crystal  space group  system  functional  remark  result  experiment
β-SiC  -  +0.5% (111) biaxial strain  HSE06@PBE  -  calculated band gap 2.22 eV  unstrained SiC (cubic, F-43m): band gap = 2.39 eV (300 K)
HfZr2Ti3N6  C2/m, No. 12  -  r²SCAN  -  volume per atom 10.8 A^3/atom  -
TiO2  P3_221, No. 154  -  GLLB-SC  -  effective mass of electrons 1.40 m0  TiO2 (anatase, I41/amd): electron mass = 1 m_e (single crystal)
Sc2InAlN4  R-3m  +1.2% biaxial strain in the (0001) plane  GGA-PBE  -  directionally averaged hole effective mass (harmonic mean) 0.653 m0  -
hcp Ru  -  -  SevenNet-l3i5 (machine-learned potential)  -  volume per atom 13.9 A^3/atom  volume = 13.57 Å³/atom (diffraction)
Ti6InPb  P-6m2, No. 187  -1% (11-20) biaxial strain  LDA  -  E_strain 2.314 meV per atom; average in-plane stress (tensile positive) -1.680 GPa  -
HfZrCl8  P2, No. 3  -0.75% (001) biaxial strain  r2SCAN+D3(BJ)  -  maximum distance from Hf to its first-shell neighbors 2.632 Å; strain component in the direction normal to (001) 0.298 %  -
rhombohedral GeTe  -  uniaxial [0001] strain of +2.4%, laterally clamped  HSE06@PBE  doubtful: the step to a band edge, which was taken from another method's bands, may not hold here  calculated band gap 0.70 eV  unstrained GeTe (R3m): optical gap = 0.8 eV (crystalline, approximate absorption edge, probably Burstein-shifted above the true gap)
Co3PdSi4  R3, No. 146  -  WC  doubtful: it includes the strain energy of another functional's geometry  formation energy from the elements -0.54 eV atom⁻¹  -
GeSi2  Cm, No. 8  -  B3LYP  doubtful: the step to a band edge, which was taken from another method's bands, may not hold here  calculated band gap 1.47 eV  -
HgZnSe2  P3m1, No. 156  -  PET-OMat-S (machine-learned potential)  without LO-TO splitting  highest Γ-point phonon frequency 194 1/cm  -
CrNbF6  I4/mmm, No. 139  +4.5% biaxial strain parallel to (001), zero out-of-plane strain  PBE+U  -  maximum atom-resolved spin moment 3.628 μ_B; E_strain 44.22 meV per atom; average in-plane stress (tensile positive) 7.632 GPa  -
Nb2GeAs  P6_3/mmc, No. 194  -  MACE-MPA-0 (machine-learned potential)  doubtful: it relaxed to a cell whose proportions differ from the given one's by over 8%  G_VRH 57.81 GPa; modulus of elasticity (Hill average) 152.5 GPa; elastic modulus C11 189.3 GPa; elastic modulus C12 91.59 GPa; elastic modulus C13 133.4 GPa; elastic modulus C33 181.0 GPa  -
Mo2STe3  Imm2  -  optB88-vdW  -  effective mass of electrons 0.67 m0  -
MgZn3O4  Amm2  -1.2% uniaxial strain along [010]  GGA-PBEsol  doubtful  ε(0) 8.8  -
Bi5Sb3Se12  Pm  -  PET-OMAD-S (machine-learned potential)  -  formation energy from the elements -0.32 eV atom⁻¹  -
In3BP4  P-43m, No. 215  -  PBE+D3  -  volume per atom 21.9 A^3/atom  -
NiCoPt2  Cmmm, No. 65  +2% biaxial strain parallel to (010), zero out-of-plane strain  vdW-DF-cx  -  magnetic moment 0.83 μ_B/atom  -
Cu3SbS4  I-43m, No. 217  -  MACE-MPA-0 (machine-learned potential)  -  lowest ω_opt(Γ) (< 0 if imaginary) -137.4 1/cm  -
Li2CuBi  Fm-3m, No. 225  -  PET-OMat-S (machine-learned potential)  -  volume per atom 17.2 A^3/atom  -
CsMgBr3  P63/mmc  -  GGA-PBEsol  -  volume per atom 32.0 A^3/atom  -
D022 VAl3  I4/mmm, No. 139  -  r2SCAN+rVV10  -  volume per atom 14.4 A^3/atom  -
zincblende GaN  F-43m, No. 216  -1.2% (110) biaxial strain  GGA-PBE  -  lowest ω_opt(Γ) (< 0 if imaginary) 525.7 1/cm  -
Zr2VRu3Si3  Amm2, No. 38  -  SCAN  -  magnetic moment 0.15 μ_B/atom  -